Calculated properties

| formula | space group | functional | remark | result | experimental value |
|---|---|---|---|---|---|
| K$_2$TaCl$_6$ | Fm$\bar{3}$m | DFT-PBE | - | E$_f$ -1.7 eV per atom | formation enthalpy = -1684 kJ/mol (powder, 298.15 K, National Bureau of Standards evaluation of thermochemical measurements) |
| Yb$_2$InGe$_2$ | P4/mbm | DFT-r2SCAN | - | mean atomic volume 23 Å³ per atom | volume = 22.30 Å³/atom (120 K, diffraction) |
| TmIr$_2$PtB | P4/mmm | DFT-PBE | 4f levels left out | computed band gap 0.0 eV | - |
| YBiOSe2 | P-3m1 | r2SCAN+rVV10 | - | mean atomic volume 23 Å³ per atom | - |
| FeVOF$_6$ | Ima2 | r2SCAN+U | - | calculated density 3.16 g/cm³; decomposition energy (negative if stable) 114 meV per atom | - |
| EuHg2 | P6/mmm | DFT-r2SCAN | - | magnetic moment per atom 0.0 μ_B/atom | - |
| MgBeH$_4$ | Ama2 | DFT-r2SCAN | - | magnetic moment per atom 0.0 μ_B/atom | - |
| KBaFe$_4$As$_4$ | Cmmm | DFT-r2SCAN | - | largest atomic magnetic moment 2.92 μB; net magnetization 0.00 T; Fermi-level spin polarization magnitude 0.0 %; energy by which FM order is favored over the best competing order -254 meV per magnetic atom | - |
| Ag$_2$TeI$_6$ | Fdd2 | DFT-HSE06 | - | computed smallest direct band-gap energy E$_g$,dir 2.20 eV | - |
| Mn$_3$Cd$_3$As$_2$Te$_3$ | Imm2 | r2SCAN+rVV10 | - | computed smallest direct band-gap energy E$_g$,dir 0.72 eV | - |
| Heusler GdAu$_2$Cd | - | DFT-r2SCAN | - | magnetic moment per atom 1.8 μ_B/atom | - |
| Li$_{17}$Sr$_2$ | C2/m | DFT-r2SCAN | - | mean atomic volume 25 Å³ per atom | - |
| LiTcO$_4$ | F$\bar{4}$3m | DFT-PBE | - | magnetic moment per atom 0.0 μ_B/atom | - |
| ScPaF$_8$ | P$\bar{4}$2c | r2SCAN+rVV10 | - | E$_f$ -4.1 eV per atom | - |
| VMn2Co3As3 | Pmmn | DFT-r2SCAN | - | magnetic moment per atom 0.0 μ_B/atom | - |
| ThMnC | P4$_2$/mmc | DFT-r2SCAN | - | largest atomic magnetic moment 2.90 μB; net magnetization 0.00 T; Fermi-level spin polarization magnitude 0.0 %; energy by which FM order is favored over the best competing order -124.1 meV per magnetic atom | - |
| KBePO$_4$ | Pna2$_1$ | DD-RSH-CAM | - | computed band gap 10.1 eV | - |
| Mn$_2$BC | Cmcm | DFT-r2SCAN | - | calculated density 6.48 g/cm³; decomposition energy (negative if stable) 89 meV per atom; atomization energy per atom 5.24 eV per atom; DOS at E$_F$ 0.40 per eV per atom | - |
| antifluorite K$_2$PdCl$_6$ | - | DD-r2SCANH with spin-orbit coupling | - | computed band gap 3.1 eV | - |
| LuOF | R$\bar{3}$m | r2SCAN+rVV10 | - | calculated density 8.69 g/cm³; decomposition energy (negative if stable) 125 meV per atom; atomization energy per atom 6.85 eV per atom | - |
| Cr$_3$V$_2$O$_{10}$ | P2$_1$ | r2SCAN+U | - | calculated density 4.72 g/cm³; decomposition energy (negative if stable) 33 meV per atom | - |
| Ba$_2$AsI | R$\bar{3}$m | DFT-PBE | - | magnetic moment per atom 0.0 μ_B/atom | - |
| La$_2$MnVO$_6$ | C2/m | r2SCANh | - | E$_g$ (r2SCANh) 1.32 eV; difference between the direct and fundamental band gaps (r2SCANh) 0.05 eV | - |
| InCl | P6$_3$/mmc | DFT-PBE | - | calculated density 3.02 g/cm³; decomposition energy (negative if stable) 57 meV per atom; atomization energy per atom 2.68 eV per atom | InCl (P213): density = 4.19 g/cm³ (yellow form), cohesive energy = 2.95 eV per atom |